C1 Nb2 Si1 (space group P4/mmm), -2% biaxial strain in the (001) plane by PBE → a-axis length 3.352 Å, c-axis lattice parameter 4.883 Å, ρ_calc 6.838 g/cm^3, average nearest-neighbour interatomic distance 2.370 Å, shortest bond length from Nb to its first coordination sphere 2.370 Å, longest center-to-vertex distance in the Nb coordination polyhedron 2.442 Å
Al5 Nb1 (space group P6322) by optB88-vdW (remark: doubtful: the average over energy may be far from the value at the Fermi level itself, and can even change the other way) → mean density of states in a window of roughly ±0.4 eV centred on E_F 0.509 states/eV per atom
Al2 Cu1 (space group I4/mmm) by PBE+D3(BJ) → volume per atom 14.0 Å3/atom; vs experiment: Al2 Cu1 (I4/mcm): volume = 14.96 Å³/atom (diffraction)
Cu1 Ga1 O2 (space group R3m), +2.25% uniaxial strain along [11-20] by PBEsol+D3 → mean density of states in a window of roughly ±0.2 eV centred on E_F 0.339 states/eV per atom